When orthorhombic ordered Mg$_{0.5}$Cd$_{0.5}$S$_{0.25}$Se$_{0.5}$Te$_{0.25}$ [Amm2] is calculated with PET-OMat-S (machine-learned potential) (remark: without LO-TO splitting), the highest Γ-point phonon frequency is 302 cm-1.

When orthorhombic Mo$_{2}$Si$_{3}$Ti [Amm2] (+1.5% uniaxial deformation along [010], cell otherwise fixed) is calculated with HSE (remark: without LO-TO splitting), the highest Γ-point phonon frequency is 404 cm-1.

When Sr3AsBr3 [#221] is calculated with SG4 (remark: without LO-TO splitting), the highest Γ-point phonon frequency is 150 cm-1.

We ran HSE12s on D019 Fe$_{3}$Sn [P6$_{3}$/mmc] (remark: doubtful: the cells may be in different spin or electronic states, so their differences needn't come from the stated change; without LO-TO splitting) and found that its highest Γ-point phonon frequency is 260 cm-1.

We ran rVV10 on CaClI [C2/m] (+3% uniaxial strain along [001]) (remark: without LO-TO splitting) and found that its highest Γ-point phonon frequency is 231 cm-1.

We ran r²SCAN+D3(BJ) on trigonal Hf$_{3}$SSe$_{3}$Te$_{2}$ [P3m1] (remark: without LO-TO splitting) and found that its highest Γ-point phonon frequency is 290 cm-1.

When RuO4 [I-42m] (at 3 GPa) is calculated with PET-MAD-S 1.6+D3(BJ) (machine-learned potential) (remark: without LO-TO splitting), the highest Γ-point phonon frequency is 962 cm-1.

When spinel GeNi$_{2}$O$_{4}$ (at p = 4 GPa) is calculated with r²SCAN (remark: without LO-TO splitting), the highest Γ-point phonon frequency is 759 cm-1.

We ran MACE-MPA-0 (machine-learned potential) on orthorhombic Ir$_{5}$Mo [Cmmm] (remark: without LO-TO splitting) and found that its highest Γ-point phonon frequency is 182 cm-1.

When ZrAl2Ga [I4/mmm] is calculated with DFT-LDA (remark: without LO-TO splitting), the highest Γ-point phonon frequency is 301 cm-1.

We ran r²SCAN+D3(BJ) on 1T-HfS$_{2}$ (at p = 1 GPa) (remark: without LO-TO splitting) and found that its highest Γ-point phonon frequency is 342 cm-1. As measured, HfS2 (P-3m1) at ambient pressure has a highest zone-centre phonon of 338 cm⁻¹ (Raman at room temperature).

We ran PET-OMat-S+D3(BJ) (machine-learned potential) on monoclinic ClF [P2$_{1}$/c] (at p = 6 GPa) (remark: without LO-TO splitting) and found that its highest Γ-point phonon frequency is 645 cm-1.

We ran GGA-PBEsol on monoclinic Al$_{3}$Co$_{2}$Ni [C2/m] (remark: without LO-TO splitting) and found that its highest Γ-point phonon frequency is 409 cm-1.

We ran DFT-LDA on SiGe7 [P-4m2] (remark: without LO-TO splitting) and found that its highest Γ-point phonon frequency is 401 cm-1.

We ran r²SCAN+D3(BJ)-ATM on rhombohedral Cl$_{6}$Li$_{2}$RbY [R-3] (at p = 4 GPa) (remark: without LO-TO splitting) and found that its highest Γ-point phonon frequency is 363 cm-1.

When 15R-CSi [R3m] (at p = 15 GPa) is calculated with r²SCAN (remark: without LO-TO splitting), the highest Γ-point phonon frequency is 1006 cm-1. In the lab, CSi (15R, R3m) at ambient pressure shows a highest zone-centre phonon of 965 cm⁻¹ (Raman).

When orthorhombic ordered Cd$_{0.8}$Zn$_{0.2}$S$_{0.6}$Se$_{0.4}$ [Imm2] is calculated with GGA-PBEsol (remark: without LO-TO splitting), the highest Γ-point phonon frequency is 306 cm-1.

We ran GGA-PBEsol on trigonal Ca$_{3}$HgTe$_{6}$Zn$_{2}$ [P3m1] (remark: without LO-TO splitting) and found that its highest Γ-point phonon frequency is 238 cm-1.

When rhombohedral ordered Ge$_{0.625}$Si$_{0.375}$ [R3m] (+2.4% strain applied along the [11-20] axis) is calculated with r²SCAN (remark: without LO-TO splitting), the highest Γ-point phonon frequency is 408 cm-1.

We ran vdW-DF2 on orthorhombic Cu$_{2}$Si [Immm] (remark: doubtful: it relaxed to a cell whose proportions differ from the given one's by over 8%; without LO-TO splitting) and found that its highest Γ-point phonon frequency is 255 cm-1.

We ran r²SCAN on monoclinic Ca$_{2}$CrO$_{6}$Sb [C2/m] (remark: without LO-TO splitting) and found that its highest Γ-point phonon frequency is 776 cm-1.

We ran GGA-PBEsol on tetragonal Fe$_{3}$Mn$_{4}$Ni [P4/mmm] (remark: without LO-TO splitting) and found that its highest Γ-point phonon frequency is 287 cm-1.

When orthorhombic ordered Ga$_{0.4}$Al$_{0.6}$N [Imm2] is calculated with r²SCAN (remark: without LO-TO splitting), the highest Γ-point phonon frequency is 785 cm-1.

When In2SSeTe [P21/m, no. 11] (constrained to the Sb2SSeTe lattice) is calculated with r²SCAN+D3(BJ) (remark: without LO-TO splitting), the highest Γ-point phonon frequency is 275 cm-1.